| Crystal | Space group | Case | Method | Remark | Result | measured |
|---|---|---|---|---|---|---|
| Au4 Cu3 Li1 | I4/mmm | - | MACE-MPA-0 (machine-learned potential) | without LO-TO splitting | top zone-centre optical mode 364 1/cm | - |
| Ba1 O3 Zr1 | I4/mcm | - | DFT (PBEsol) | - | calculated lowest direct bandgap 3.268 eV | Ba1 O3 Zr1 (cubic perovskite, Pm-3m): smallest direct gap 4.89 eV (UV-visible transmittance) |
| Al3 Zr2 | Cmcm | - | optB86b-vdW | doubtful: it includes the strain energy of another functional's geometry | E_f -0.47 eV atom⁻¹ | Al3 Zr2 (Fdd2): formation enthalpy -270 kJ/mol (Knudsen effusion) |
| Cu1 Ni2 Sn4 | R-3m | in the Ni₂AuSn₄ lattice | r2SCAN meta-GGA | - | mean NN distance 2.627 angstrom; avg. NN distance at the Cu site (8 neighbors) 2.743 angstrom | - |
| Co2 Cu1 Sn2 | Pmma | +1.6% biaxial (100) strain at constant perpendicular cell length | DFT (PBEsol) | - | net magnetization 0.12 Bohr magnetons per atom | - |
| Cs2 F5 Hf1 K1 O1 | I4mm | - | DFT-LDA | doubtful: it includes the strain energy of another functional's geometry | E_f -3.34 eV atom⁻¹ | - |
| Al3 Mo2 O12 W1 | C2/m | - | DFT (PBEsol) | - | average DOS within approximately ±0.4 eV of the Fermi level 0.170 states/eV per atom | - |
| Co1 Ni4 Si10 | C2/m | -1% [001] uniaxial strain | r2SCAN meta-GGA | - | mean atomic volume 12.7 Å3/atom | - |
| La1 Rh1 Si2 | Cmcm | -1% [010] uniaxial strain | r2SCAN-L | - | average DOS within approximately ±0.2 eV of the Fermi level 0.541 states/eV per atom | - |
| La2Au2AlInGa4 | Pmm2 | - | r2SCAN meta-GGA | - | mean atomic volume 21.3 Å3/atom | - |
| Al4 As8 Ga3 In1 | R3m | - | DFT (PBEsol) | - | E_f -0.35 eV atom⁻¹ | - |
| Ge2 Sn2 Ti1 V3 | P3m1 | - | PBEsol+DMFT | - | long-time d-shell moment in the paramagnet (maximum over sites) 0.534 μ_B; largest instantaneous d-electron local moment 2.038 μ_B; quasiparticle mass renormalisation 1.461 | - |
| Sr2SnI6 | R-3m | - | HSE06+D3 | - | unit-cell parameter a 4.710 angstrom; unit-cell edge length c 64.41 angstrom; volumetric mass density 4.249 g/cm3; mean NN distance 3.258 angstrom; shortest I–neighbor distance in the first coordination shell 3.221 angstrom; distance from iodine to the furthest atom in its first coordination sphere 3.276 angstrom | - |
| Ag1 Cu1 Se4 Y2 | Pm | (001) plane strained biaxially by +2.4% | PBE0-1/3 | - | calculated bandgap energy 3.38 eV | - |
| Cl2 F2 K1 Mn1 | P4/mmm | - | MACE-MPA-0 (machine-learned potential) | - | Hill shear modulus 25.16 GPa; Hill Young's modulus E_H 62.03 GPa; elastic stiffness c11 101.2 GPa; elastic stiffness c12 9.36 GPa; elastic stiffness c13 14.85 GPa; elastic stiffness c33 70.52 GPa | - |
| C10H8ClNO2S | P-1 | - | DFT-LDA | doubtful | effective mass of electrons 4.01 mₑ | - |
| TiW2Mo3Co7 | R3m | - | r2SCAN meta-GGA | - | mean atomic volume 12.8 Å3/atom | - |
| N1 Sc1 Zr1 | P-6m2 | - | r2SCAN meta-GGA | - | mean atomic volume 16.0 Å3/atom | - |
| Hf1 Mo1 N2 | P-6m2 | P = 8 GPa | DFT (PBEsol) | - | mean atomic volume 10.5 Å3/atom | - |
| TiNb2Sn | P42/mmc | - | HISS | - | calculated bandgap energy 0.00 eV | - |
| Lu3 Mo1 O1 | R-3c | - | PET-OMat-S (machine-learned potential) | without LO-TO splitting | top zone-centre optical mode 336 1/cm | - |
| Au1 Pd5 | P4/mmm | - | HSE03 | without LO-TO splitting | top zone-centre optical mode 210 1/cm | - |
| Pb4 Si3 | R3m | - | SCAN | doubtful: it includes the strain energy of another functional's geometry | E_f 0.42 eV atom⁻¹ | - |
| Ge1 La3 S2 | C2/m | ordered Immm structure | PET-OMAD-S (machine-learned potential) | - | mean atomic volume 26.5 Å3/atom | - |
| Mg1 S2 Sn1 | P4/nmm | - | DFT (PBEsol) | without LO-TO splitting | top zone-centre optical mode 398 1/cm | - |
| Co3 Ge1 | Pm-3m | - | DFT-LDA | - | net magnetization 0.27 Bohr magnetons per atom | - |
| Fe1 O4 P1 | I4₁/a | P = 6 GPa | rev-vdW-DF2+U | - | net magnetization 0.83 Bohr magnetons per atom | - |
| CdCoOS | P4/nmm | - | MS2 | doubtful: it includes the strain energy of another functional's geometry | E_f -0.66 eV atom⁻¹ | - |
| Bi2 Ge2 S5 | P-3m1 | - | r2SCAN+rVV10 | - | E_f -0.35 eV atom⁻¹ | - |
| Co3Ga | Pm-3m | +2% biaxial strain in the (001) plane, other dimensions held | OFR2 | - | net magnetization 1.04 Bohr magnetons per atom | - |
| C₃H₆CrN₂O₆ | P2₁/m | P = 1 GPa | r2SCAN+rVV10 | - | calculated lowest direct bandgap 1.566 eV | - |
| H4 Li1 Lu1 | I4₁/a | - | DFT (PBEsol) | - | E_f -0.50 eV atom⁻¹ | - |